{"compound": "Al3Ga2InS3Se3", "space_group": "P31m", "method": "PET-MAD-S 1.6+D3(BJ) (machine-learned potential)", "heat of formation [eV/atom]": -0.85}
{"compound": "calcium manganese iron nitride Ca4MnFeN4", "space_group": "Cm", "method": "MACE-MPA-0 (machine-learned potential)", "remark": "not the ground state", "heat of formation [eV/atom]": -0.80}
{"compound": "Ba2VO4", "space_group": "I4/mmm", "system": "+3% biaxial strain in the (100) plane, other dimensions held", "method": "MACE-MPA-0 (machine-learned potential)", "total energy per atom referenced to zero strain [meV atom⁻¹]": 16.22, "average in-plane stress (σxx + σyy)/2 (tensile > 0) [GPa]": 4.934}
{"compound": "Al4AsBi3", "space_group": "Pmm2", "method": "DFT-HSE06", "computed bandgap [eV]": 0.43}
{"compound": "AgBiSTe", "space_group": "R3m", "method": "DFT-r2SCAN", "density ρ [g/cm³]": 7.682, "mean distance to the closest neighbouring atom [Å]": 2.879, "a-axis length [Å]": 4.221, "c-axis length [Å]": 20.03, "average of the 3 shortest interatomic distances from the Ag site [Å]": 2.770}
{"compound": "yttrium germanide YGe3", "space_group": "Pm-3m", "method": "PET-OMAD-S (machine-learned potential)", "remark": "without LO-TO splitting", "top zone-centre optical mode [cm^-1]": 197}
{"compound": "V-Ni compound V4Ni", "space_group": "C2/m", "system": "under biaxial strain of -1.5% in the (001) plane", "method": "PET-OMat-S (machine-learned potential)", "remark": "without LO-TO splitting", "top zone-centre optical mode [cm^-1]": 296}
{"compound": "titanium nickel silicide TiNiSi", "space_group": "P63mc", "method": "DFT-r2SCAN", "cell volume per atom [A^3/atom]": 13.3, "lab value": "TiNiSi (Pnma): volume 13.19 Å³/atom (diffraction)"}
{"compound": "Zr2Fe2Al", "space_group": "Immm", "system": "-1.5% uniaxial strain along [100]", "method": "SevenNet-l3i5 (machine-learned potential)", "total energy per atom referenced to zero strain [meV atom⁻¹]": 1.150, "stress along the uniaxial loading direction (positive for tension) [GPa]": -1.480}
{"compound": "lanthanum tantalum niobium selenide La2TaNbSe8", "space_group": "C2", "method": "DFT-PBEsol", "bulk modulus [GPa]": 62}
{"compound": "lutetium cobalt silicide LuCoSi", "space_group": "P4/nmm", "method": "PET-OMat-S (machine-learned potential)", "heat of formation [eV/atom]": -0.76}
{"compound": "Lu3Ag2Al", "space_group": "P-3m1", "system": "on the lattice of Y3Ag2Al", "method": "DFT-r2SCAN", "ρλ figure of merit for c-axis transport [10⁻¹⁶ Ω m²]": 16.63}
{"compound": "magnesium rhodium boride MgRh3B", "space_group": "Pm-3m", "method": "DFT-r2SCAN", "density ρ [g/cm³]": 8.463, "mean distance to the closest neighbouring atom [Å]": 2.204, "a-axis length [Å]": 4.071, "average of the 2 shortest interatomic distances from the Rh site [Å]": 2.035}
{"compound": "cesium cadmium antimonide CsCdSb", "space_group": "P63/mmc", "method": "MACE-MPA-0+D3(BJ) (machine-learned potential)", "G_Hill [GPa]": 12.65, "Young's modulus E in the Hill approximation [GPa]": 31.60, "c11 [GPa]": 54.73, "c12 [GPa]": 25.68, "c13 [GPa]": 7.34, "c33 [GPa]": 23.68}
{"compound": "Ba-La compound Ba3La", "space_group": "P4/mmm", "method": "WC", "lowest Γ-point phonon frequency excluding acoustic modes (imaginary reported as negative) [cm^-1]": 54.51}
{"compound": "Cu2Ga2STe3", "space_group": "C2", "method": "DFT-HSE06", "computed bandgap [eV]": 1.45}